First-principles data

[PBE+U] Pb₂Mn₂FeO₈ (#11): largest on-site spin moment = 3.700 μ_B
[GGA-PBE] hexagonal Gd₂O₃: largest on-site spin moment = 6.880 μ_B
[PBE+U] AlMn₄ScO₇ (#194): largest on-site spin moment = 4.560 μ_B
[GGA-PBE] RuTiO₄ (#31): largest on-site spin moment = 0.131 μ_B
[PBE+U] Fe₄YSrO₇ (#5): largest on-site spin moment = 3.940 μ_B
[DFT-LDA] CeOTe (#156), -1.6% isotropic strain within the (112̄0) plane: largest on-site spin moment = 0.113 μ_B
[DFT-LDA] Bi₂MnP₂I₂ (#166): largest on-site spin moment = 3.991 μ_B
[r²SCAN] AlNiLiF₆ (#150): largest on-site spin moment = 1.790 μ_B
[r²SCAN] Cr₃LiNaO₇ (#6): largest on-site spin moment = 2.690 μ_B
[r²SCAN] TiLaMgO₄ (#107): largest on-site spin moment = 0.940 μ_B
[GGA-PBE] CoFe₂K₂ (#64): largest on-site spin moment = 2.760 μ_B
[GGA-PBEsol] RuScBa₂O₆ (#166), lattice fixed to that of Ba₂LaRuO₆: largest on-site spin moment = 1.872 μ_B; vs expt.: unstrained RuScBa2O6 (Fm-3m): ordered moment = 2.04 μB (for Ru, 3 K, neutron powder diffraction)
[r²SCAN] NbCrO₄ (#119), +1% isotropic strain within the (001) plane: largest on-site spin moment = 2.856 μ_B, ΔE vs. the undeformed cell = 2.850 meV atom⁻¹, mean biaxial stress (tension positive) = 4.042 GPa
[GGA-PBE] AlAuNi₃ (#198): largest on-site spin moment = 0.000 μ_B
[PBE+U] Mn₂Ag₂Ge₂O₇ (#40): largest on-site spin moment = 4.580 μ_B
[SCAN] Mn₂Sr₂O₅ (#55) (remark: not the ground state): largest on-site spin moment = 3.606 μ_B; vs expt.: ordered moment = 3.44 μB (for Mn, at 20 K, by neutron diffraction, on a powder)
[WC] CrLaO₃ (#221) (remark: not the ground state): largest on-site spin moment = 2.437 μ_B; vs expt.: CrLaO3 (Pnma): ordered moment = 2.8 μB (for Cr, give or take 0.2)
[GGA-PBEsol] MnCdSe₂ (#6): largest on-site spin moment = 4.039 μ_B
[GGA-PBE] Cu₂CeGe₂ (#139): largest on-site spin moment = 0.597 μ_B; vs expt.: ordered moment = 0.77 μB (polycrystal, for Ce, 1.5 K, neutron powder diffraction)
[r²SCAN] FeTl₂CsF₆ (#225): largest on-site spin moment = 4.290 μ_B
[DFT-LDA] Mn₂Ca₃O₇ (#36): largest on-site spin moment = 2.804 μ_B
[PBE+U] SbFeO₃ (#161), AFM, alternating (0001) planes: largest on-site spin moment = 4.039 μ_B
[rev-vdW-DF2] Mn₂P₂S₃Se₃ (#146), +3% isotropic strain within the (0001) plane: largest on-site spin moment = 4.191 μ_B, ΔE vs. the undeformed cell = 13.66 meV atom⁻¹, mean biaxial stress (tension positive) = 3.348 GPa; vs expt.: unstrained MnPS1.5Se1.5 (alloy, layered rhombohedral, MnPSe3 type, R-3): ordered moment = 4.37 μB (for Mn, 15 K, neutron magnetic PDF)
[DFT-LDA] CaMnAsBi (#139), +3% isotropic strain within the (001) plane: largest on-site spin moment = 4.021 μ_B
[GGA-PBE] InNi₂₁CoSi₆ (#216): largest on-site spin moment = 2.040 μ_B
[r²SCAN] FeK₂Se₂O₆ (#166): largest on-site spin moment = 3.650 μ_B
[rSCAN] CoC2N2S2, sheet, +3% biaxial strain in its plane: largest on-site spin moment = 0.861 μ_B
[DFT-LDA] Co2CrSi (Fm-3m): largest on-site spin moment = 1.930 μ_B
[rSCAN] V₂Te₃S, freestanding sheet: largest on-site spin moment = 1.019 μ_B
[GGA-PBE] Bi₄Fe₃Y₃ (#43): largest on-site spin moment = 2.200 μ_B
[vdW-DF] monoclinic MnLi₂O₃, -1.5% isotropic strain within the (001) plane: largest on-site spin moment = 2.584 μ_B; vs expt.: unstrained MnLi2O3 (C2/m): ordered moment = 2.345 μB (for Mn, 6 K, neutron powder diffraction)
[r²SCAN] CoFeMg₃O₆ (#167): largest on-site spin moment = 4.000 μ_B